Calculated properties

Within HSE06, ZrHfSr₂O₆ [#87] (biaxially strained by -1% in the (110) plane) is found to have a theoretical lowest direct band-gap energy E_dir of 5.447 eV.

Bi₂LiNaO₆ [#146] (using the NaLiNb₂O₆ cell parameters) was studied in PBE, where its mean nearest-neighbour (NN) spacing equals 2.069 Å and its mean first-shell distance ⟨R⟩ for the Bi site equals 2.091 Å.

Ru₂SrAs₂ [#139] (uniaxial [100] strain of -1%) was studied in SevenNet-0 (machine-learned potential), where its volume per atom equals 20.1 A^3/atom.

Within HSEsol, VTaCdO₆ [#2] (P-1 ordering, 67% unlike pairs) is found to have a theoretical band-gap energy of 3.68 eV.

orthorhombic MgSiN2 [Pna21] (+1% uniaxial strain along [100]) was studied in HSE06@PBE, where its theoretical band-gap energy equals 5.45 eV. Experiment gives unstrained MgSiN2 (wurtzite-type superstructure, orthorhombic, Pna21) a band gap of 5.6 eV (powder, X-ray absorption and emission spectroscopy).

Within PBE, FeRu₂Zr₃As₃ [#46] is found to have a net magnetization of 0.23 μB/atom.

InZn₂N [#63] was studied in PBEsol, where its average DOS within approximately ±0.2 eV of the Fermi level equals 0.235 states/eV per atom.

PtCo [#221] was studied in PBE, where its average DOS within approximately ±0.2 eV of the Fermi level equals 1.627 states/eV per atom, its average Fermi velocity equals 2.530 10⁵ m/s, its spin polarisation near the Fermi level equals -86.47 % and its maximum site-projected spin moment equals 1.964 Bohr magnetons. Measurements on PtCo (CuAuI type, P4/mmm) find an ordered moment of 1.6 μB (for Co, ordered).

InTe [P63/mmc] (+1.5% uniaxial strain along [11-20]) was studied in r²SCAN+rVV10, where its volume per atom equals 36.2 A^3/atom. When unstrained InTe (Fm-3m) is measured, the volume is 29.22 Å³/atom (diffraction).

Zn₆S₅Se [#156] (biaxially strained by -0.75% in the (0001) plane) was studied in PBEsol, where its effective mass of electrons equals 0.16 m_e.

La2YAlO6 [Fm-3m] was studied in PBEsol, where its volume per atom equals 12.8 A^3/atom.

Within SevenNet-l3i5 (machine-learned potential), SnCSi2Te8 [P3m1] is found to have a frequency of the lowest Γ-point optical mode (negative values denote imaginary frequencies) of -34.80 cm^-1.

orthorhombic TiLa₂O₅ (biaxially strained by +1% in the (010) plane) was studied in SevenNet-0 (machine-learned potential), where its E_strain equals 1.562 meV/atom and its average of the two in-plane principal stresses (tension taken as positive) equals 1.573 GPa.

FeNiB2 [I-4m2] was studied in PET-OMat-S (machine-learned potential), where its volume per atom equals 8.0 A^3/atom.

A 2D sheet of NbSSe was studied in PBEsol (remark: without LO-TO splitting), where its highest-frequency Γ mode without LO–TO splitting equals 372 cm^-1.

Ni2CuZn3 [P4/mmm] (+2% biaxial strain in the (110) plane) was studied in r2SCAN, where its average DOS within approximately ±0.2 eV of the Fermi level equals 0.335 states/eV per atom.

Within r²SCAN+D3(BJ), ReTiS₂Te₂ [#156] is found to have a volume per atom of 22.3 A^3/atom.

ZnCd₂Pt [#123] was studied in PBEsol, where its elastic stiffness constant C44 equals 45.89 GPa.

Within GFN1-xTB (tight binding), WSeS [#187] is found to have an effective mass of electrons of 0.82 m_e.

Al₅In₂PAs₆ [#8] (strained +5.4% in shear between [100] and [010]) was studied in HSE06@PBE, where its theoretical band-gap energy equals 1.76 eV.

ordered CoGe₀.₂₅Si₀.₇₅ [#146] (biaxially strained by +1.5% in the (0001) plane) was studied in GFN1-xTB (tight binding), where its E_strain equals 4.146 meV/atom and its average of the two in-plane principal stresses (tension taken as positive) equals 3.618 GPa.

Within SevenNet-0 (machine-learned potential), TaCuCo2 [P4/mmm] (remark: doubtful: it relaxed to a cell whose proportions differ from the given one's by over 8%) is found to have a ΔEf of -0.03 eV atom⁻¹.

Within rVV10, FeBN2 [P-6m2] is found to have a frequency of the lowest Γ-point optical mode (negative values denote imaginary frequencies) of -430.6 cm^-1.

Within B3PW91, SnPbSSe [#6] is found to have a theoretical lowest direct band-gap energy E_dir of 1.801 eV.

Within GW (G0W0 from PBE), HfSiO₄ [#216] (biaxially strained by -1.5% in the (001) plane) is found to have a theoretical band-gap energy of 6.92 eV. Experimentally, unstrained HfSiO4 (amorphous) has a band gap of 6.0 eV.

Within r²SCAN+D3(BJ), a 2D sheet of InBi₂SbSe₆ (remark: doubtful) is found to have an ionisation energy of 5.70 eV.

NaCl-type LiI (biaxially strained by -3% in the (001) plane) was studied in PBEsol, where its E_strain equals 8.229 meV/atom and its average of the two in-plane principal stresses (tension taken as positive) equals -1.785 GPa.

CdZn3Se4 [Pmm2] (+2.4% biaxial strain in the (100) plane) was studied in SevenNet-0 (machine-learned potential), where its volume per atom equals 25.8 A^3/atom.

Within PBEsol, ZrTiO4 [P-4m2] is found to have a ΔEf of -3.24 eV atom⁻¹. As measured, ZrTiO4 (Pbcn) has a formation enthalpy of -2024.1 kJ/mol (298 K).

Ga3AlP4 [Amm2] (-2% biaxial strain in the (001) plane) was studied in GFN1-xTB (tight binding), where its volume per atom equals 21.7 A^3/atom.

RuTiSr₂O₆ [#87] was studied in r2SCAN, where its volume per atom equals 12.0 A^3/atom.

Within r2SCAN, beta-SrSi2 [I41/amd] (+2.4% uniaxial strain along [001]) is found to have a theoretical band-gap energy of 0.00 eV. As measured, unstrained SrSi2 (P4132) has a band gap of 0.04 eV (infrared optical conductivity).